Calculated properties

Task: estimate the LDA result for a (10-10) film of ZnO (about 11 Å thick, with Cd for the outermost Zn).
Answer: CBM depth below vacuum 5.1 eV

Q: What does r2SCAN give for a neutral Zr vacancy in zinc-blende ZrC (F-43m) (32-atom cell, C-rich)?
A: The formation energy is 7.5 eV.

Task: estimate the PET-MAD-S 1.6 (machine-learned potential) result for an ultrathin sheet of Ga₂InSb₃Te₉.
Answer: ΔEf -0.2 eV/atom

Q: What does PET-OMat-S (machine-learned potential) give for a Sb_Sn center in trigonal Sn₂TiSe₆ (P3̄m1) (1 in 8) (remark: doubtful: it includes the strain energy of another functional's geometry)?
A: The substitution energy E_sub is 0.6 eV.

Q: What does PBE+D3(BJ) give for an ultrathin sheet of tetragonal Cu₂STe (P4mm) (1 layer)?
A: The average nearest-neighbor distance is 2.374 Å, the thickness between the outermost atoms is 3.391 Å and the length of lattice vector a is 3.583 Å.

Task: estimate the PBE result for the (110) face of orthorhombic Li₂SiO₃ (Cmc2₁) (4.6 Å film).
Answer: CBM depth below vacuum 2.5 eV

Q: What does WC give for the (111) face of cubic Co (Fm3̄m) (12.2 Å film)?
A: The magnetic moment is 1.7 μB/atom.

Q: What does PBEsol give for a v_Ti (q = 0) center (site 1 of 2) in rhombohedral Pt₂Ti₂GeSi (R3m) (24-atom cell, from the pure elements)?
A: The formation energy is 4.5 eV.

Task: estimate the r2SCAN+rVV10 result for an ultrathin sheet of 1T-HfSe₂ (P3̄m1) (2 layers).
Answer: CBM depth below vacuum 5.0 eV

Q: What does vdW-DF give for the (001) face of tetragonal rutile VO₂ (7.0 Å film)?
A: The vacuum work function is 4.9 eV.
As measured, VO2 (P21/c) has a work function of 4.81 eV.

Task: estimate the LDA result for an ultrathin sheet of 1T-VTe₂ (P3̄m1) (1 layer).
Answer: magnetic moment 0.2 μB/atom

Q: What does LDA give for an As_O center (1-fold site) in tetragonal CSiO₄ (I4₁md) (1 in 16) (remark: doubtful: it includes the strain energy of another functional's geometry)?
A: The substitution energy E_sub is 7.3 eV.

Q: What does PBE give for the (112̄0) face of w-BN (P6₃mc) (12.7 Å film)?
A: The calculated electronic band gap is 4.0 eV.
Experiment gives bulk BN (hexagonal, P63/mmc) a band gap of 5.9 eV (direct).

Q: What does PBEsol give for hexagonal CoRh (P6₃/mmc)?
A: The length of lattice vector a is 2.610 Å, the c-axis length is 8.313 Å, the crystal density is 10.96 g cm⁻³, the average nearest-neighbor distance is 2.567 Å and the minimum nearest-neighbour distance is 2.567 Å.

Task: estimate the PW91 result for the (100) face of monoclinic Sc₂O₃ (C2/m) (5.6 Å film).
Answer: calculated minimum direct band gap 3.830 eV
Experiment gives bulk Sc2O3 (Ia-3) a band gap of 5.7 eV.

Q: What does optB88-vdW give for a v_Ge (q = 0) center (site 1 of 3) in monoclinic Ge₃Si₃N₈ (Pm) (28-atom cell)?
A: The calculated largest gap near EF is 2.154 eV and the calculated electronic gap between occupied and empty levels is 0.000 eV.

Q: What does PBE give for the (100) face of monoclinic In₂Sc₂YN₅ (C2/m) (9.4 Å film)?
A: The vacuum work function is 4.8 eV.

Task: estimate the r2SCAN+D4 result for the (101) surface of TeO2 (P43212) (8.1 Å film).
Answer: VBM depth below vacuum 6.3 eV

Task: estimate the PBE result for the (110) surface of LuScP2 (P4/mmm) (5.4 Å film).
Answer: average nearest-neighbor distance 2.659 Å, extent of the slab's atomic coordinates along the surface normal 2.972 Å and minimum nearest-neighbour distance 2.600 Å

Task: estimate the PBEsol result for the (001) face of alpha-Co₂Si (7.0 Å film).
Answer: average DOS within approximately ±0.2 eV of the Fermi level 1.075 states/eV per atom, spin polarization near the Fermi level -38.35 % and maximum atom-resolved spin moment 1.101 μ_B

Task: estimate the HSE06@PBE result for cubic SrF2 (Fm-3m).
Answer: calculated electronic band gap 8.9 eV

Task: estimate the MACE-MPA-0 (machine-learned potential) result for Bi-I.
Answer: average volume per atom 37 A^3/atom
Measurements on it find a volume of 35.07 Å³/atom (78 K, diffraction).

Task: estimate the rev-vdW-DF2 result for an ultrathin sheet of 3R-MoSe₂ (2 layers) (remark: doubtful).
Answer: VBM depth below vacuum 5.1 eV

Q: What does SevenNet-0 (machine-learned potential) give for rhombohedral Ti₂NiMn₃O₈ (R3̄m) (remark: not the ground state)?
A: The B0 is 151 GPa.

Task: estimate the rev-vdW-DF2 result for trigonal MoWNbC₃ (P3m1).
Answer: average DOS within approximately ±0.4 eV of the Fermi level 0.376 states/eV per atom

Q: What does PBE+D3(BJ) give for rhombohedral BiSbSeTe₂ (R3m)?
A: The average volume per atom is 31 A^3/atom.

Task: estimate the PBE result for the (101̄0) face of hexagonal Re₂N (P6₃/mmc) (4.9 Å film).
Answer: average DOS within approximately ±0.2 eV of the Fermi level 0.542 states/eV per atom

Q: What does r2SCAN+rVV10 give for a v_Zr (q = 0) center (site 2 of 4) in monoclinic Zr₄HfC₂N₃ (Cm) (30-atom cell)?
A: The average DOS within approximately ±0.4 eV of the Fermi level is 0.199 states/eV per atom.

Task: estimate the PET-OMAD-S (machine-learned potential) result for hexagonal InTaSe₂ (P6̄m2).
Answer: average volume per atom 23 A^3/atom

Q: What does HSE06@PBE give for the (0001) face of quartz (SiO₂) (P3₂21) (11.0 Å film)?
A: The calculated minimum direct band gap is 5.585 eV.
As measured, bulk SiO2 (P42/mnm) has an optical gap of 8.75 eV (single crystal, 290 K, optical absorption threshold).

Q: What does PBEsol give for tetragonal AuHf₂ (I4/mmm)?
A: The ΔEf is -0.5 eV/atom.

Q: What does r2SCAN give for the (110) surface of vacancy-ordered double perovskite Cs2PtBr6 (Fm-3m) (7.5 Å film)?
A: The VBM depth below vacuum is 6.7 eV.